When WC-type NbN is calculated with MACE-MPA-0 (machine-learned potential), the energy relative to wurtzite is -314.6 meV atom⁻¹.
We ran LDA (VWN) on IrTe2 [P-3m1] (+2.25% uniaxial strain along [11-20]) and found that its calculated band gap Eg is 0.00 eV. Measurements on unstrained IrTe2 (C2/m) find a band gap of 0 eV (a metal, no gap).